Sn2Ni3Cu2 [Cm] by DFT-PBE -> lattice constant a 11.07 Å, lattice constant b 3.967 Å, lattice constant c 5.275 Å, density 8.302 g/cm³, mean distance to the nearest neighbour 2.429 Å, β of the conventional cell 111.1 °
Al5Ag3 [P4/mmm], +2% biaxial strain in the (001) plane by DFT-r2SCAN -> lattice constant a 4.129 Å, lattice constant c 7.959 Å, density 5.612 g/cm³, mean distance to the nearest neighbour 2.862 Å, shortest distance from Al to its first shell of neighbours 2.857 Å, longest distance from Al to its first shell of neighbours 2.920 Å
InAl4 [R-3m] by DFT-PBE -> lattice constant a 3.005 Å, lattice constant c 36.18 Å, density 3.922 g/cm³, mean distance to the nearest neighbour 2.860 Å
Zr2N2O [P21/m], +1.5% biaxial strain in the (001) plane by DFT-PBE -> lattice constant a 4.387 Å, lattice constant b 3.530 Å, lattice constant c 8.671 Å, density 5.715 g/cm³, mean distance to the nearest neighbour 2.104 Å, shortest distance from Zr to its first shell of neighbours 2.034 Å
PbSiP2 [R3m], at 1 GPa by PBE+D3(BJ) -> lattice constant a 3.709 Å, lattice constant c 24.85 Å, density 5.002 g/cm³, mean distance to the nearest neighbour 2.334 Å, shortest distance from Pb to its first shell of neighbours 2.623 Å, longest distance from Pb to its first shell of neighbours 2.623 Å
Cr5P4I4 [P3m1], +2% biaxial strain in the (0001) plane by DFT-PBEsol -> lattice constant a 7.428 Å, lattice constant c 5.781 Å, density 5.360 g/cm³, mean distance to the nearest neighbour 2.464 Å, shortest distance from Cr to its first shell of neighbours 2.325 Å, longest distance from Cr to its first shell of neighbours 2.754 Å
HfGeSi2O8 [Imm2], at 10 GPa by DFT-PBEsol -> lattice constant a 6.076 Å, lattice constant b 6.294 Å, lattice constant c 5.766 Å, density 6.556 g/cm³, mean distance to the nearest neighbour 1.796 Å, shortest distance from Hf to its first shell of neighbours 1.990 Å
Ba3BPO3 [P63/mmc], -1% biaxial strain in the (0001) plane by DFT-PBEsol -> lattice constant a 5.414 Å, lattice constant c 13.47 Å, density 4.873 g/cm³, mean distance to the nearest neighbour 2.127 Å, shortest distance from Ba to its first shell of neighbours 2.687 Å, longest distance from Ba to its first shell of neighbours 2.713 Å; vs expt.: unstrained Ba3BPO3 (P63/mmc): a = 5.502, c = 13.506 Å (diffraction)
Ge2CO6 [C222], at 7.5 GPa by DFT-PBE -> lattice constant a 4.816 Å, lattice constant b 8.467 Å, lattice constant c 5.549 Å, density 3.718 g/cm³, mean distance to the nearest neighbour 1.536 Å, shortest distance from C to its first shell of neighbours 1.377 Å
Al3Cu2Ag [P2/m] by DFT-r2SCAN -> lattice constant a 4.491 Å, lattice constant b 2.820 Å, lattice constant c 6.754 Å, density 6.131 g/cm³, mean distance to the nearest neighbour 2.610 Å, β of the conventional cell 90.14 °
Ti4CN3 [Cmmm], +1% biaxial strain in the (100) plane by DFT-PBE -> lattice constant a 6.009 Å, lattice constant b 8.624 Å, lattice constant c 3.044 Å, density 5.168 g/cm³, mean distance to the nearest neighbour 2.134 Å, shortest distance from C to its first shell of neighbours 2.129 Å
CrTi4C5 [R-3m], -0.5% biaxial strain in the (0001) plane by DFT-PBE -> lattice constant a 3.008 Å, lattice constant c 37.18 Å, density 5.188 g/cm³, mean distance to the nearest neighbour 2.122 Å, shortest distance from Cr to its first shell of neighbours 2.070 Å, longest distance from Cr to its first shell of neighbours 2.070 Å